Simulation summary

We ran r2SCAN on PdTiHf in #123 and found that its average volume per atom is 18 Å³/atom. We ran PET-OMat-S (machine-learned potential) on Y2ZrCo2 in Immm and found that its average volume per atom is 21 Å³/atom. We ran PBEsol on Al3InP4 in #8 and found that its average volume per atom is 22 Å³/atom. We ran HSE06 on Lu2SrBa2O5Te in #139 and found that its average volume per atom is 20 Å³/atom. When La4PAs3 in #65 is calculated with PBEsol, the average volume per atom is 28 Å³/atom. When CoAg3Ti4 in C222 is calculated with PBEsol, the average volume per atom is 15 Å³/atom. We ran PBEsol on AlFe4VSi2 in #166 and found that its average volume per atom is 11 Å³/atom. We ran r²SCAN+D3(BJ) on 1T-tantalum(IV) sulfide and found that its average volume per atom is 19 Å³/atom. Experiment gives TaS2 (Fmm2) a volume of 35.06 Å³/atom (diffraction). We ran r2SCAN on BiNa4Rb8As3 in #44 and found that its average volume per atom is 38 Å³/atom. We ran PBEsol on CoC (cobalt monocarbide) in #225 and found that its average volume per atom is 8 Å³/atom. We ran r²SCAN+rVV10 on Ge4SSe3 in #11 and found that its average volume per atom is 23 Å³/atom. When NiAs-type SnIr in #194 is calculated with SOGGA, the average volume per atom is 19 Å³/atom. Experimentally, SnIr (P63/mmc) has a volume of 19.05 Å³/atom (diffraction). We ran PBEsol on FeNi5B4 in C2/m and found that its average volume per atom is 8 Å³/atom. When chalcopyrite SnCdSb2 is calculated with sX-LDA, the average volume per atom is 33 Å³/atom. We ran PBEsol on pyrite-type CdSe2 in Pa-3 and found that its average volume per atom is 24 Å³/atom. When Al2HgSe2 in #12 is calculated with PBE0+SOC, the average volume per atom is 30 Å³/atom. We ran PET-OMat-S (machine-learned potential) on Nb3TaSe3S3 in #6 and found that its average volume per atom is 20 Å³/atom. When SnPd5 in #67 is calculated with r2SCAN, the average volume per atom is 16 Å³/atom. When Ga3RuZr2 in #194 is calculated with r2SCAN, the average volume per atom is 17 Å³/atom. When ZnMgC2N4 in #10 is calculated with PET-OMat-S (machine-learned potential), the average volume per atom is 11 Å³/atom. We ran PET-OMat-S (machine-learned potential) on PtIr2Fe in #119 and found that its average volume per atom is 14 Å³/atom. We ran r2SCAN on SnCuAg2 in #59 and found that its average volume per atom is 17 Å³/atom. When Ga2Cu2Y in #129 is calculated with PBEsol, the average volume per atom is 17 Å³/atom. When Ag2SiTe3 in #9 is calculated with PBEsol, the average volume per atom is 29 Å³/atom.